When rhombohedral HfP₂Sc (R3̄m) is calculated with PET-OMAD-S (machine-learned potential), the E_f is -1.5 eV/atom.
When hexagonal BCLi (P6̄m2) is calculated with PBEsol+D3(BJ), the minimum optical phonon frequency ω_min at the Γ point (imaginary modes negative) is 369.4 cm^-1.
We ran MS-B86bl on tetragonal HfPd (P4/nmm) and found that its average volume per atom is 18 Å^3/atom.
When tetragonal HgNaSbTe₄ (I4̄) is calculated with r2SCAN (remark: doubtful), the effective mass of electrons is 1.94 mₑ.
When Zr4CoAg (P4/mmm) is calculated with PBEsol+SOC, the mean density of states in a window of roughly ±0.2 eV centred on E_F is 0.687 states/eV per atom, the largest on-site spin moment is 0.836 μB and the maximum magnitude of the site-projected orbital moment is 0.043 μB.
We ran HSE06 on orthorhombic NbNi₂Ta₃ (Fmm2) and found that its average volume per atom is 15 Å^3/atom.
When rhombohedral Ge₂SeTe (R3m) (+1.5% uniaxial strain parallel to [11̄00]) is calculated with r2SCAN+rVV10, the lattice constant c is 23.77 angstrom, the crystallographic density D_x is 5.426 g/cm³, the average nearest-neighbor distance is 2.679 angstrom, the shortest Ge–neighbor distance in the first coordination shell is 2.603 angstrom, the maximum distance from Ge to its first-shell neighbors is 2.773 angstrom and the mean strain normal to the load axis is -0.535 %.
In the lab, Br2Pb (Pnma) at ambient pressure shows a volume of 30.34 Å³/atom (diffraction). When cotunnite-type Br₂Pb (at p = 2 GPa) is calculated with PBEsol, the average volume per atom is 28 Å^3/atom.
When orthorhombic BaSi₂ (-3% [010] uniaxial strain, lateral dimensions fixed) is calculated with r2SCAN, the minimum optical phonon frequency ω_min at the Γ point (imaginary modes negative) is 54.93 cm^-1.
As measured, La2MnNiO6 (double perovskite) has an ordered moment of 3 μB (ceramic, for Mn, neutron diffraction). We ran r2SCAN on rhombohedral double perovskite La₂MnNiO₆ and found that its largest on-site spin moment is 2.770 μB.
When rhombohedral In₂Mg₃Se₆ (R3) is calculated with PBEsol+D3, the average volume per atom is 27 Å^3/atom.
We ran WC on tetragonal IrRh₂V (P4/mmm) and found that its mean density of states in a window of roughly ±0.4 eV centred on E_F is 0.704 states/eV per atom.